Calculations on rhombohedral Co1 Ni1 [#166] (at p = 9 GPa) with r2SCAN-L yield an electronic DOS in a window of about ±0.2 eV centered on the Fermi energy of 1.029 states/eV per atom, a mean Fermi speed of 3.588 10⁵ m/s, a spin polarisation of the electronic states near the Fermi level of -72.30 % and a highest spin moment of any atom of 1.702 μ_B. Experimentally, Co1 Ni1 (alloy, Fm-3m) at ambient pressure has an ordered moment of 1.8 μB (for Co, neutron diffuse scattering).
With GGA-PBEsol, we obtain for cubic Ag1 La1 Ni4 [#216] an electronic DOS in a window of about ±0.2 eV centered on the Fermi energy of 1.069 states/eV per atom, a polycrystalline shear modulus in the Voigt-Reuss-Hill approximation of 52.76 GPa, a VRH Young's modulus of 140.7 GPa, a C$_{11}$ of 199.2 GPa, a C$_{12}$ of 112.1 GPa and a C$_{44}$ of 59.96 GPa.
Calculations on tetragonal Fe4 Si3 Ti1 [#123] (under biaxial strain of -1% in the (001) plane) with AM05 yield an electronic DOS in a window of about ±0.2 eV centered on the Fermi energy of 0.244 states/eV per atom.
Calculations on tetragonal N1 P1 W3 [#140] with mBEEF yield an electronic DOS in a window of about ±0.2 eV centered on the Fermi energy of 0.413 states/eV per atom.
Calculations on VPt7 [Fm-3m] (at 8 GPa) with PBEsol+SOC yield an electronic DOS in a window of about ±0.2 eV centered on the Fermi energy of 1.310 states/eV per atom, a highest spin moment of any atom of 1.146 μ_B and a highest atom-resolved orbital moment m$_L$ in absolute value of 0.056 μ_B.
Calculations on tetragonal Ni1 Pt3 [#123] with GGA-PBEsol (remark: not the ground state) yield an electronic DOS in a window of about ±0.2 eV centered on the Fermi energy of 1.612 states/eV per atom, a mean Fermi speed of 3.188 10⁵ m/s, a spin polarisation of the electronic states near the Fermi level of -17.03 %, a highest spin moment of any atom of 0.662 μ_B and a μ$_{orb}$ of the most magnetic element of 0.011 μ_B.
With HSE, we obtain for orthorhombic Ga1 Mg1 Zn2 [#51] (-2% strain applied along the [001] axis) an electronic DOS in a window of about ±0.2 eV centered on the Fermi energy of 0.271 states/eV per atom, a total energy per atom referenced to zero strain of 2.000 meV atom⁻¹ and a tension-positive uniaxial stress of -1.389 GPa.
Calculations on NbRu [P4/nmm] with GGA-PBEsol yield an electronic DOS in a window of about ±0.2 eV centered on the Fermi energy of 1.039 states/eV per atom, a polycrystalline shear modulus in the Voigt-Reuss-Hill approximation of 76.30 GPa, a VRH Young's modulus of 206.2 GPa, a C$_{11}$ of 325.0 GPa, a C$_{12}$ of 204.5 GPa and a C$_{13}$ of 175.7 GPa.
With GGA-PBEsol, we obtain for CoPt2PdSi4 [Pm] (remark: doubtful: the average over energy may be far from the value at the Fermi level itself, and can even change the other way) an electronic DOS in a window of about ±0.2 eV centered on the Fermi energy of 0.253 states/eV per atom.
Calculations on Ti4AuIn3 [P4/mmm] with rev-vdW-DF2 yield an electronic DOS in a window of about ±0.2 eV centered on the Fermi energy of 0.903 states/eV per atom.
Calculations on trigonal Mo1 N2 Ta3 [#156] with AM05 yield an electronic DOS in a window of about ±0.2 eV centered on the Fermi energy of 0.496 states/eV per atom.
Calculations on tetragonal chromium disulfide [#122] with rev-vdW-DF2 yield an electronic DOS in a window of about ±0.2 eV centered on the Fermi energy of 0.470 states/eV per atom, a spin polarisation of the electronic states near the Fermi level of 79.06 %, a highest spin moment of any atom of 2.044 μ_B and an energy relative to the 1T phase of 241.3 meV atom⁻¹.
With GGA-PBEsol, we obtain for orthorhombic Fe2 Mn1 Si3 [#65] an electronic DOS in a window of about ±0.2 eV centered on the Fermi energy of 0.595 states/eV per atom, a spin polarisation of the electronic states near the Fermi level of -48.00 %, a polycrystalline shear modulus in the Voigt-Reuss-Hill approximation of 108.6 GPa, a VRH Young's modulus of 273.5 GPa, a highest spin moment of any atom of 1.518 μ_B and a Poisson's ratio (Voigt–Reuss–Hill average) of 0.259.
Calculations on rhombohedral Ba1 P2 Ta1 [#166] with GGA-PBEsol yield an electronic DOS in a window of about ±0.2 eV centered on the Fermi energy of 0.545 states/eV per atom, a mean Fermi speed of 4.358 10⁵ m/s, a polycrystalline shear modulus in the Voigt-Reuss-Hill approximation of 52.74 GPa, a VRH Young's modulus of 133.0 GPa, a C$_{11}$ of 148.5 GPa and a C$_{12}$ of 45.41 GPa.
Calculations on monoclinic Re1 S6 V2 [#8] (+1.5% strain applied along the [010] axis) with r2SCAN+rVV10 yield an electronic DOS in a window of about ±0.2 eV centered on the Fermi energy of 0.410 states/eV per atom, a total energy per atom referenced to zero strain of 2.301 meV atom⁻¹ and a tension-positive uniaxial stress of 2.876 GPa.
Calculations on cubic Cu1 Pt1 Sc1 Sn1 [#216] with OFR2 yield an electronic DOS in a window of about ±0.2 eV centered on the Fermi energy of 0.359 states/eV per atom and a mean Fermi speed of 5.407 10⁵ m/s.
With GGA-PBEsol, we obtain for rhombohedral In2 Zr3 [#166] (fixed Ti$_3$In$_2$ cell) an electronic DOS in a window of about ±0.2 eV centered on the Fermi energy of 0.884 states/eV per atom.
With BEEF-vdW, we obtain for BePb3S4 [R-3m] an electronic DOS in a window of about ±0.2 eV centered on the Fermi energy of 0.030 states/eV per atom.
Calculations on LaIrAl [P-62m] with optPBE-vdW yield an electronic DOS in a window of about ±0.2 eV centered on the Fermi energy of 0.713 states/eV per atom.
Calculations on trigonal Ag2 Co2 In3 Sb3 [#156] (at p = 8 GPa) with AM05 yield an electronic DOS in a window of about ±0.2 eV centered on the Fermi energy of 0.471 states/eV per atom.
Calculations on orthorhombic Fe3 Pd1 [#71] with GGA-PBEsol yield an electronic DOS in a window of about ±0.2 eV centered on the Fermi energy of 0.819 states/eV per atom, a mean Fermi speed of 3.292 10⁵ m/s, a spin polarisation of the electronic states near the Fermi level of -58.81 % and a highest spin moment of any atom of 2.692 μ_B.
Calculations on CrFe2Al [F-43m] with r2SCAN+SOC yield an electronic DOS in a window of about ±0.2 eV centered on the Fermi energy of 0.871 states/eV per atom, a highest spin moment of any atom of 2.768 μ_B and a highest atom-resolved orbital moment m$_L$ in absolute value of 0.048 μ_B.
Calculations on hexagonal Pt2 Si3 [#194] (under biaxial strain of +1% in the (10$\bar{1}$0) plane) with GGA-PBEsol yield an electronic DOS in a window of about ±0.2 eV centered on the Fermi energy of 0.296 states/eV per atom, a total energy per atom referenced to zero strain of 2.345 meV atom⁻¹ and an avg. in-plane stress (+ = tension) of 2.356 GPa.
With AM05, we obtain for tetragonal Ga1 P1 Rh5 [#123] an electronic DOS in a window of about ±0.2 eV centered on the Fermi energy of 0.780 states/eV per atom.
Calculations on B20 chromium monogermanide (at p = 9 GPa) with LDA yield an electronic DOS in a window of about ±0.2 eV centered on the Fermi energy of 0.973 states/eV per atom, a spin polarisation of the electronic states near the Fermi level of 22.66 % and a highest spin moment of any atom of 0.687 μ_B.
With SCAN, we obtain for tetragonal Ga3 La1 Ni1 [#107] an electronic DOS in a window of about ±0.2 eV centered on the Fermi energy of 0.467 states/eV per atom.
Calculations on trigonal Ge2 S2 Te1 Zn1 [#164] with r²SCAN yield an electronic DOS in a window of about ±0.2 eV centered on the Fermi energy of 0.029 states/eV per atom.
Calculations on W2CrMo [P4/mmm] with rMS-RPBEl yield an electronic DOS in a window of about ±0.2 eV centered on the Fermi energy of 0.492 states/eV per atom and a mean Fermi speed of 5.407 10⁵ m/s.
With AM05, we obtain for tetragonal Ga3 Rh2 Ru1 [#123] an electronic DOS in a window of about ±0.2 eV centered on the Fermi energy of 0.305 states/eV per atom.
Calculations on Ta2Fe3Co [R-3m] (spins up-up-down) with GGA-PBEsol yield an electronic DOS in a window of about ±0.2 eV centered on the Fermi energy of 1.418 states/eV per atom, a highest spin moment of any atom of 0.723 μ_B and a ΔE vs. the FM-start solution of 40.24 meV per Fe atom.
With r²SCAN, we obtain for orthorhombic Cu2 Gd1 [#74] (under biaxial strain of -1.5% in the (001) plane) an electronic DOS in a window of about ±0.2 eV centered on the Fermi energy of 0.638 states/eV per atom, a spin polarisation of the electronic states near the Fermi level of 1.99 %, a highest spin moment of any atom of 7.197 μ_B, a total energy per atom referenced to zero strain of 2.465 meV atom⁻¹ and an avg. in-plane stress (+ = tension) of -1.528 GPa.
With SCAN+rVV10, we obtain for trigonal C3 Nb1 Ti5 [#157] an electronic DOS in a window of about ±0.2 eV centered on the Fermi energy of 0.797 states/eV per atom.